DFT results

When a sheet of BiSbTe₃ (under an in-plane biaxial strain of +1%) is calculated with DFT (PBE), the ionization energy is 5.16 eV.
We ran DFT (PBE) on a sheet of Fe₂PbGeI₂ and found that its formation energy per atom is 0.19 eV atom⁻¹.
We ran DFT-LDA on tetragonal AlSiGeNbO₈ [I-4m2] (remark: without LO-TO splitting) and found that its top zone-centre optical mode is 1020 cm⁻¹.
We ran PBE+D3(BJ) on P-AuBr and found that its V/N is 27.3 A^3/atom. Experiment gives it a volume of 28.02 Å³/atom (diffraction).
We ran DFT (PBEsol) on tetragonal ordered Hf₀.₂₅Zr₀.₇₅O₂ [P-42m] ((110) biaxial strain, ε = -3%) and found that its strain energy Es is 15.88 meV per atom and its average of the two in-plane principal stresses (tension taken as positive) is -7.310 GPa.
We ran LAK on hexagonal AlB₅N₆ [P-6m2] and found that its calculated electronic band gap is 3.17 eV.
We ran rVV10 on rhombohedral HgAlO₂ [R-3m] (at a pressure of 8 GPa) and found that its density of states within about 0.2 eV of the Fermi energy is 0.325 states/eV per atom and its Fermi velocity averaged over the Fermi surface is 3.922 10⁵ m/s.
When hexagonal LiCu₃In₂ [P-6m2] is calculated with PW91 (remark: doubtful: it includes the strain energy of another functional's geometry), the formation energy per atom is 0.05 eV atom⁻¹.
We ran DFT (PBEsol) on GeScSb3S7 [P3m1] (-3% uniaxial strain along [0001], other dimensions held) and found that its calculated electronic band gap is 0.47 eV.
We ran DFT (PBEsol) on monoclinic ordered Ta₀.₅Nb₀.₅W [P2/m] (uniaxial [100] strain of -1%) and found that its density of states within about 0.2 eV of the Fermi energy is 0.680 states/eV per atom, its strain energy Es is 1.070 meV per atom and its σ_uniaxial (tensile > 0) is -2.060 GPa.
When zinc-blende Si₀.₅Ge₀.₅ [F-43m] ((001) biaxial strain, ε = -0.75%) is calculated with GFN1-xTB (tight binding), the lowest optical-branch frequency at the BZ center (negative for an imaginary mode) is 336.7 cm⁻¹.
When tetragonal ordered NaMnP₀.₂₅As₀.₇₅ [P4mm] is calculated with DFT (PBEsol), the formation energy per atom is -0.39 eV atom⁻¹.